Task: estimate the r2SCAN meta-GGA result for CeHf3Si4 (Pm) (+0.5% uniaxial strain along [100]) (remark: doubtful).
Answer: DOS near EF (about ±0.2 eV) 0.573 states/eV per atom

Task: estimate the DFT (PBE) result for MgNb2O6 (P42/mnm).
Answer: atomic volume 11.7 Å3/atom
In the lab, MgNb2O6 (Pbcn) shows a volume of 11.31 Å³/atom (diffraction).

Task: estimate the DFT (PBEsol) result for ordered Hf1.5Ti1.5N2 (R32) (at 8 GPa).
Answer: theoretical energy gap 0.00 eV

Q: What does DFT (PBE) give for PbSn4Se5 (I4/mmm)?
A: The unit cell dimension a is 4.306 Å, the c lattice constant is 30.46 Å, the ρ_calc is 6.332 g/cc, the average nearest-neighbor distance ⟨dNN⟩ is 3.014 Å, the minimum first-shell distance around Se is 2.997 Å and the longest Se bond length in the first coordination shell is 3.106 Å.

Q: What does DFT-LDA give for AgCrSeTe (R3m) (at 8 GPa)?
A: The net spin moment is 0.72 μB per atom.

Q: What does r2SCAN meta-GGA give for CsCl-type RhAl?
A: The DOS near EF (about ±0.2 eV) is 0.242 states/eV per atom, the average vF is 6.126 10⁵ m/s, the GH is 106.4 GPa, the Young's modulus (Voigt–Reuss–Hill average) is 274.2 GPa, the elastic constant C11 is 331.1 GPa and the elastic constant C12 is 158.6 GPa.

Task: estimate the DFT (PBE) result for CaSrTi2O6 (P4/mmm).
Answer: atomic volume 12.0 Å3/atom

Task: estimate the rVV10 result for TiPtSe4 (P2/m).
Answer: E_f -0.64 eV atom⁻¹

Task: estimate the PBE0@PBE result for ordered Hf0.75Zr0.25O2 (P-4m2) ((100) in-plane biaxial strain of -0.75%).
Answer: theoretical energy gap 7.06 eV

Task: estimate the DFT (PBEsol) result for K4Cd2CS2 (P4/mmm) (at 1 GPa).
Answer: theoretical energy gap 0.00 eV

Q: What does PET-MAD-S 1.6+D3(BJ) (machine-learned potential) give for MgTe (Fm-3m) (started as rocksalt)?
A: The GH is 32.62 GPa, the Young's modulus (Voigt–Reuss–Hill average) is 79.55 GPa, the elastic constant C11 is 95.89 GPa, the elastic constant C12 is 22.91 GPa and the elastic constant C44 is 30.27 GPa.

Q: What does DFT-LDA give for Zr2Si3C4Ge (P3m1)?
A: The DOS near EF (about ±0.2 eV) is 0.175 states/eV per atom.

Q: What does DFT (PBEsol) give for CoH (Fm-3m)?
A: The atomic volume is 6.1 Å3/atom.

Q: What does PBE+U give for GdNi8As2P3 (Pmmn)?
A: The unit cell dimension a is 3.619 Å, the b-axis lattice constant is 10.59 Å and the c lattice constant is 9.705 Å.

Task: estimate the DFT (PBEsol) result for Zn2HfSnO6 (P21/c) (+1.5% biaxial strain in the (010) plane).
Answer: longest Sn bond length in the first coordination shell 2.150 Å and strain perpendicular to the (010) plane -1.200 %

Q: What does PBE+D3(BJ) give for ordered Ga0.5Al1.5O3 (R3) ((11-20) in-plane biaxial strain of +1.5%) (remark: doubtful)?
A: The directionally averaged hole effective mass (harmonic mean) is 1.733 m₀.